Calculated properties

Ti2HfC3 (I4/mmm) by PBEsol → mass density 7.988 g/cm^3, average distance from each atom to its closest neighbor 2.136 Å, a-axis length 3.127 Å, cell parameter along the c axis 13.19 Å, average distance from the Hf site to its 6 nearest neighbors 2.226 Å
Li2CaPbO4 (I-42m) by PBEsol → mass density 5.506 g/cm^3, average distance from each atom to its closest neighbor 2.038 Å, a-axis length 5.339 Å, cell parameter along the c axis 6.882 Å, average distance from the Pb site to its 4 nearest neighbors 2.084 Å
Nb2SiAs (P63/mmc) by PBEsol → mass density 7.001 g/cm^3, average distance from each atom to its closest neighbor 2.535 Å, a-axis length 3.634 Å, cell parameter along the c axis 11.98 Å, average distance from the Si site to its 6 nearest neighbors 2.488 Å
Ba2PdO3 (Immm) by PBEsol → mass density 6.999 g/cm^3, average distance from each atom to its closest neighbor 2.231 Å, a-axis length 3.808 Å, cell parameter along the b axis 4.066 Å, cell parameter along the c axis 13.15 Å, average distance from the Ba site to its 7 nearest neighbors 2.739 Å [expt.: a = 3.836, b = 4.08, c = 13.335 Å (diffraction, on the paper's own axes)]
KPbAs (P63/mmc) by PBEsol → mass density 5.258 g/cm^3, average distance from each atom to its closest neighbor 3.140 Å, a-axis length 4.928 Å, cell parameter along the c axis 9.646 Å, average distance from the Pb site to its 3 nearest neighbors 2.845 Å
lithium bifluoride (LiHF2) (I4/mcm) by PBEsol → mass density 2.477 g/cm^3, average distance from each atom to its closest neighbor 1.416 Å, a-axis length 4.870 Å, cell parameter along the c axis 5.194 Å, average distance from the Li site to its 8 nearest neighbors 2.233 Å [expt.: LiHF2 (R-3m): density = 2.22 g/cm³]
MoWC2 (P-3m1) by PBEsol → mass density 12.20 g/cm^3, average distance from each atom to its closest neighbor 2.195 Å, a-axis length 2.894 Å, cell parameter along the c axis 5.700 Å, average distance from the W site to its 6 nearest neighbors 2.194 Å
cubic rhenium trioxide (Pm-3m), -2.4% biaxial strain parallel to (001) by PBEsol → mass density 7.729 g/cm^3, average distance from each atom to its closest neighbor 1.842 Å, shortest bond length from Re to its first coordination sphere 1.828 Å, longest Re bond length in the first coordination shell 1.881 Å, out-of-plane strain normal to (001) 0.423 % [expt.: unstrained ReO3 (Pm-3m): density = 7.43 g/cm³]